{"formula": "Na3Ca3AsSb2", "sg": "P-62m", "xc": "PBEsol", "formation energy from the elements [eV atom⁻¹]": -0.8}
{"formula": "BiGaMg₂O₆", "sg": "R3", "case": "-4.5% biaxial strain in the (10-10) plane", "xc": "GW (G₀W₀@HSE06)", "calculated minimum direct band gap [eV]": 3.776}
{"formula": "CrF₆ (chromium hexafluoride)", "sg": "R3̄", "case": "at 2 GPa", "xc": "vdW-DF3-opt2", "remark": "without LO-TO splitting", "highest phonon wavenumber at q = 0 (without LO–TO splitting) [1/cm]": 703}
{"formula": "Cu5In", "sg": "R32", "xc": "HSE06", "calculated band gap [eV]": 0.0}
{"formula": "RbCsMgCl4", "sg": "I4mm", "xc": "OFR2", "calculated minimum direct band gap [eV]": 5.372}
{"formula": "TiZrN₂", "sg": "Pmmn", "xc": "LDA (VWN)", "DOS near EF (about ±0.2 eV) [states/eV per atom]": 0.388}
{"formula": "Ru₂ZrSi", "sg": "Fm3̄m", "case": "-3% uniaxial strain along [001], other dimensions held", "xc": "r2SCAN", "average nearest-neighbor distance [Å]": 2.650, "shortest bond length from Ru to its first coordination sphere [Å]": 2.650, "first-shell Ru bond distance (max.) [Å]": 2.650}
{"formula": "CaN2Cl2", "sg": "C2/m", "case": "+1.6% biaxial strain in the (001) plane", "xc": "r2SCAN+D3(BJ)", "volume [Å³/atom]": 26}
{"formula": "In₂ZnCu₂Se₅", "sg": "Cm", "xc": "MACE-MPA-0 (machine-learned potential)", "remark": "without LO-TO splitting", "highest phonon wavenumber at q = 0 (without LO–TO splitting) [1/cm]": 218}
{"formula": "Ca6GeO8", "sg": "Fm-3m", "xc": "PBEsol", "bulk modulus [GPa]": 113}
{"formula": "Hg₂SnSiBi₄", "sg": "I4̄", "xc": "HSE06", "DOS near EF (about ±0.2 eV) [states/eV per atom]": 0.072}
{"formula": "WAs₂ (tungsten diarsenide)", "sg": "C2/m", "case": "+3% uniaxial strain along [010], other dimensions held", "xc": "r2SCAN", "average nearest-neighbor distance [Å]": 2.562, "shortest bond length from W to its first coordination sphere [Å]": 2.595, "first-shell W bond distance (max.) [Å]": 3.449}
{"formula": "Ca₃SbCl₃", "sg": "Pm3̄m", "xc": "r2SCAN", "static dielectric constant ε0": 17}
{"formula": "Ba2ZrGeO6", "sg": "Fm-3m", "xc": "revPBE0", "calculated band gap [eV]": 6.5}
{"formula": "ScPdCu2Ni2", "sg": "Imm2", "xc": "PBEsol", "longitudinal sound speed in the polycrystalline material [km/s]": 5.660, "vt (polycrystal) [km/s]": 3.014, "ΘD (elastic) [K]": 428.8}
{"formula": "K₃ClBr₂", "sg": "P3̄m1", "xc": "LDA", "ε∞ (isotropic average)": 2.555, "directionally averaged long-wavelength refractive index": 1.598, "birefringence (ne − no)": -0.002}
{"formula": "Ni₂LaP₂", "sg": "I4/mmm", "case": "at 6 GPa", "xc": "r2SCAN+rVV10", "DOS near EF (about ±0.2 eV) [states/eV per atom]": 0.350}
{"formula": "MgAg2SnS4", "sg": "P-42m", "xc": "PBEsol", "electron band mass [m0]": 0.12}
{"formula": "TiN (titanium nitride)", "sg": "R3m", "experiment": "TiN (rock-salt (B1), Fm-3m): band gap = 0 eV (a metal, no gap)", "xc": "HSEsol", "calculated band gap [eV]": 0.0}
{"formula": "InAl2PAs2", "sg": "I-4m2", "xc": "MGGAC", "electron band mass [m0]": 0.34}
{"formula": "In₄AuPdSc₆", "sg": "I4/mmm", "xc": "PET-MAD-S 1.6 (machine-learned potential)", "bulk modulus [GPa]": 68}
{"formula": "Nb₂N (diniobium nitride)", "sg": "Pnnm", "experiment": "Nb2N (phase not stated): formation enthalpy = -61.1 kcal/mol (298 K)", "xc": "PBEsol", "formation energy from the elements [eV atom⁻¹]": -1.0}
{"formula": "ZnInScSe₃", "sg": "Cmcm", "case": "+2% biaxial strain in the (010) plane", "xc": "r2SCAN", "ε∞ (isotropic average)": 8.632, "directionally averaged long-wavelength refractive index": 2.938}
{"formula": "PtTi₂S₄Se₂", "sg": "C2/m", "xc": "r2SCAN+D3(BJ)", "⟨dNN⟩ (Ti site, 6-fold coordination) [Å]": 2.450}
{"formula": "F (fluorine)", "sg": "Cmce", "case": "at 3 GPa", "xc": "rVV10", "remark": "without LO-TO splitting", "highest phonon wavenumber at q = 0 (without LO–TO splitting) [1/cm]": 858}
{"formula": "Al₂Ca₃As₄", "sg": "C2/c", "case": "+1.2% biaxial strain in the (010) plane", "xc": "r2SCAN", "remark": "without LO-TO splitting", "highest phonon wavenumber at q = 0 (without LO–TO splitting) [1/cm]": 362}
{"formula": "Zn₂Cd₃MgSe₆", "sg": "P1", "xc": "PBEsol", "remark": "doubtful", "static dielectric constant ε0": 10}
{"formula": "SnSi₂Ge₂", "sg": "Cm", "case": "at 1.5 GPa", "xc": "PBEsol", "calculated band gap [eV]": 0.2}
{"formula": "hcp rhenium", "experiment": "shear modulus = 179 GPa (hcp, 298 K), Young's modulus = 460 GPa (hcp, 293 K), C11 = 612.5 GPa (single crystal, 298 K), C12 = 273 GPa (single crystal), C13 = 206 GPa (single crystal, 298 K)", "xc": "r2SCAN", "DOS near EF (about ±0.4 eV) [states/eV per atom]": 0.811, "VRH shear modulus G [GPa]": 179.8, "Hill-averaged Young's modulus [GPa]": 468.6, "c11 [GPa]": 648.0, "c12 [GPa]": 305.6, "c13 [GPa]": 239.5}
{"formula": "HfAgZn", "sg": "P-6m2", "xc": "SevenNet-0 (machine-learned potential)", "remark": "without LO-TO splitting", "highest phonon wavenumber at q = 0 (without LO–TO splitting) [1/cm]": 189}
{"formula": "TeSnO₄", "sg": "P2₁3", "xc": "r2SCAN", "density [g/cc]": 5.042, "average nearest-neighbor distance [Å]": 1.879, "cell length a [Å]": 7.422, "⟨dNN⟩ (Te site, 4-fold coordination) [Å]": 1.824}
{"formula": "HgHfSe₂", "sg": "P3m1", "case": "on the lattice of HfHgS2", "xc": "LDA", "remark": "doubtful: the gap is so narrow that the bands may be crossed or inverted", "calculated minimum direct band gap [eV]": 0.388}